{"formula": "beta-tritin tetranitride", "case": "Ge-for-N substitution (Ge(N)) (site 2 of 2), 1 in 16", "lab value": "undoped Sn3N4 (γ, spinel, Fd-3m): band gap 1.55 eV", "xc": "HSEsol", "calculated maximum gap around the Fermi energy [eV]": 0.543, "calculated highest occupied to lowest unoccupied eigenvalue gap [eV]": 0.000}
{"formula": "lithium zinc orthogermanate (Li₂ZnGeO₄)", "sg": "Pc, monoclinic", "case": "N-for-O substitution (N(O)) (site 3 of 4), 12.5% N", "xc": "HSE06@PBE", "remark": "doubtful", "calculated maximum gap around the Fermi energy [eV]": 2.182}
{"formula": "ordered Cd₀.₈Hg₀.₂Te", "sg": "Cm, monoclinic", "case": "Mg-for-Cd substitution (Mg(Cd)) (site 4 of 4), 1 in 12", "lab value": "undoped Cd0.8Hg0.2Te (alloy, F-43m): band gap 1.05 eV (300 K, optical transmission)", "xc": "DFT (PBE)", "calculated maximum gap around the Fermi energy [eV]": 0.219, "calculated highest occupied to lowest unoccupied eigenvalue gap [eV]": 0.219}
{"formula": "ordered W₀.₂₅Mo₀.₇₅S₂", "sg": "P-6m2, hexagonal", "case": "O-for-S substitution (O(S)) (site 1 of 4), 1 in 24", "xc": "DFT (PBE)", "calculated maximum gap around the Fermi energy [eV]": 0.804, "calculated highest occupied to lowest unoccupied eigenvalue gap [eV]": 0.804}